DFT results

CsTlBa2Br6 [R3] / HSE06+BSE / binding energy of the lowest zero-momentum exciton 1.065 eV / lowest dipole-allowed exciton energy 4.259 eV / 589 nm refractive index with excitonic contributions included 1.974
InAlPAs [#160] / r2SCAN / lattice parameter along the a axis 4.096 Å / unit-cell parameter c 20.02 Å / calculated density 4.243 g cm⁻³ / average distance from each atom to its closest neighbor 2.433 Å
CsAuF$_6$ [#166], -0.5% biaxial strain in the (0001) plane / PBEsol (remark: without LO-TO splitting) / highest Γ-point phonon frequency 616 cm^-1; vs expt.: unstrained CsAuF6 (R-3): highest zone-centre phonon 640 cm⁻¹ (powder, infrared absorption)
AgAlSe2 [P3m1], +1.5% uniaxial strain along [1-100] / mTASK / calculated minimum vertical band gap 2.597 eV; vs expt.: unstrained AgAlSe2 (chalcopyrite, I-42d): band gap 2.55 eV